{"compound": "MoSSe", "space_group": "Cm, no. 8", "system": "nanosheet, 2L", "method": "HSE06@PBE", "calculated min. direct gap [eV]": 1.805}
{"compound": "Zr3Cd", "space_group": "Pm-3m, no. 221", "system": "(111)-oriented surface, film 10.1 angstroms in thickness", "method": "DFT-PBEsol", "average nearest-neighbour interatomic distance [Å]": 3.023, "slab thickness d between the centres of the outermost atoms [Å]": 7.668, "minimum interatomic distance [Å]": 3.009}
{"compound": "HfSn3O8", "space_group": "Cmmm, no. 65", "system": "point defect Sb_Sn (site 1 of 2), 1/6 substitution", "method": "DFT-r2SCAN", "a [Å]": 6.777, "lattice parameter b [Å]": 6.793, "unit-cell parameter c [Å]": 6.460, "average bond length at the dopant site (6 nearest neighbors) [Å]": 2.093, "atomic volume change ΔΩ/Ω0 [%]": 1.290}
{"compound": "Ga3AlN3P", "space_group": "P3m1", "system": "neutral N vacancy (site 3 of 3), 32-atom cell", "method": "DFT-PBEsol", "DOS within ~0.4 eV of EF [states/eV per atom]": 0.119}
{"compound": "SnGe7", "space_group": "P-43m, no. 215", "system": "neutral point defect Vac_Sn, Ge-rich limit, 32-atom supercell", "method": "vdW-DF-cx", "remark": "doubtful: it includes the strain energy of another functional's geometry", "E_f [eV]": 2.49}
{"compound": "RbLaS2", "space_group": "R-3m, no. 166", "system": "point defect Y_La, 1/7 substitution", "measured": "RbLaS2 (R-3m): band gap 3.84 eV (doped, band edge in photoluminescence excitation)", "method": "HSE06+D3(BJ)", "calculated maximum bandgap in the neighbourhood of the Fermi energy [eV]": 3.571, "calculated gap between the highest occupied and lowest unoccupied levels [eV]": 3.571}
{"compound": "Pt2PBr", "space_group": "R3m", "method": "PBE+D3(BJ)", "atomic volume [Å3/atom]": 19.7}
{"compound": "monoclinic ZnWO4", "system": "(001)-oriented surface, film 7.5 angstroms in thickness", "method": "HSE06@PBE", "ionization energy [eV]": 8.82}